Simulation summary

PBE+D3(BJ) gives Sn₃TiS₄Se₄ in P3m1 a density of 5.096 g cm⁻³, an average nearest-neighbor distance of 2.595 Å, a length of lattice vector a of 3.685 Å, a cell parameter along the c axis of 23.50 Å and a ⟨d⟩ from the Sn site to its 6 NNs of 2.638 Å.

As measured, SiO2 (phase not stated) has a band gap of 9.0 eV (300 K). PBE0@PBE gives β-tridymite SiO₂ in P6₃/mmc a calculated band gap of 7.98 eV.

HSE06@PBE gives HfZrS₂Se₂ in P-3m1 (under uniaxial strain of +1% in the [1-100] direction) a calculated band gap of 0.98 eV.

PBE+D3(BJ) gives GaB3SbAs3 in Ima2 (Cm order with 42% unlike pairs) (remark: doubtful: it includes the strain energy of another functional's geometry) an energy difference ΔE with respect to the R3m ordered configuration of 11.03 meV atom⁻¹.

Measurements on FeSb2 (Pnnm) find a volume of 20.32 Å³/atom (diffraction). DFT-PBEsol gives FeSb₂ in Pnnm an atomic volume of 19.3 A^3/atom.

DFT (LDA) predicts that TiGeO₄ in F-43m has a formation energy from the elements of -2.50 eV per atom.

DFT-PBEsol predicts that Li₂BrI in R3m has a frequency of the lowest Γ-point optical mode (negative values denote imaginary frequencies) of 33.91 cm-1 and a ⟨ε∞⟩ of 3.108.

SevenNet-l3i5 (machine-learned potential) gives CuSbF₄ in Cmmm a frequency of the lowest Γ-point optical mode (negative values denote imaginary frequencies) of -170.4 cm-1.

PET-OMat-S (machine-learned potential) predicts that Ti2CrMoAl12 in P4/mmm has a formation energy from the elements of -0.31 eV per atom.

DFT (r2SCAN) predicts that MoTiN₂ in P4/mmm has an elastic Debye temperature θD of 646.6 K.

DFT (r2SCAN) predicts that CaMgNH in I4₁md has a density of 2.459 g cm⁻³ and an average nearest-neighbor distance of 2.204 Å.

r2SCAN+rVV10 predicts that a freestanding sheet of TaSe₂ has a density of states N(E) averaged over approximately EF ± 0.2 eV of 0.592 states/eV per atom.